Computed values

tetragonal Si3Ta5 (-2% biaxial strain in the (110) plane) was studied in PET-OMAD-S (machine-learned potential), where its cell volume per atom equals 15.2 Å³ per atom. When unstrained Si3Ta5 (I4/mcm) is measured, the volume is 15.44 Å³/atom (diffraction).
half-Heusler AuLuSn (-0.8% uniaxial strain along [001]) was studied in DFT (PBE), where its cell volume per atom equals 24.4 Å³ per atom. Experimentally, unstrained AuLuSn (F-43m) has a volume of 23.58 Å³/atom (diffraction).
GaN4Sc2Y [C2/m] was studied in PET-OMAD-S (machine-learned potential), where its cell volume per atom equals 11.6 Å³ per atom.
Within SevenNet-0 (machine-learned potential), ordered Hf0.75Ti0.25O2 [Cmmm] is found to have a cell volume per atom of 10.5 Å³ per atom.
Within SevenNet-l3i5 (machine-learned potential), MgO12PbSb4 [P-31m] is found to have a cell volume per atom of 13.7 Å³ per atom.
Within PBE+D3, AuCu3-type Bi3La is found to have a cell volume per atom of 31.2 Å³ per atom.
CdCuO4Sn2 [P4mm] (at 3 GPa) was studied in optB88-vdW, where its cell volume per atom equals 15.4 Å³ per atom.
Within DFT (PBEsol), AlCoCuPt [Pmmm] (at 9 GPa) is found to have a cell volume per atom of 12.0 Å³ per atom.
Within DFT (PBEsol), ordered Ge0.2Si0.8C [I-4m2] is found to have a cell volume per atom of 10.7 Å³ per atom.
Sr2HfSnO6 [C2/m] was studied in DFT (PBE), where its cell volume per atom equals 13.8 Å³ per atom.
Within PET-OMat-S+D3(BJ) (machine-learned potential), BiBrO2Sr [Cmcm] is found to have a cell volume per atom of 21.0 Å³ per atom. In experiments on it, the volume is 20.88 Å³/atom (diffraction).
ordered InSe0.75S0.25 [P3m1] was studied in PET-OMAD-S+D3(BJ) (machine-learned potential), where its cell volume per atom equals 26.6 Å³ per atom.
Within PET-OMAD-S (machine-learned potential), AlN [F-43m] (+0.8% biaxial strain in the (110) plane) is found to have a cell volume per atom of 10.6 Å³ per atom. As measured, unstrained AlN (P63mc) has a volume of 10.43 Å³/atom (diffraction).
BaZrTe3 [Pnma] was studied in DFT (PBEsol), where its cell volume per atom equals 32.0 Å³ per atom.
Pb2SSe [R-3m] (at 0.5 GPa) was studied in PET-OMAD-S (machine-learned potential), where its cell volume per atom equals 26.8 Å³ per atom.
NiAs-type MoN [P63/mmc] (+1.2% uniaxial strain along [0001]) was studied in DFT-LDA, where its cell volume per atom equals 9.8 Å³ per atom. As measured, unstrained MoN (P63mc) has a volume of 10.01 Å³/atom (diffraction).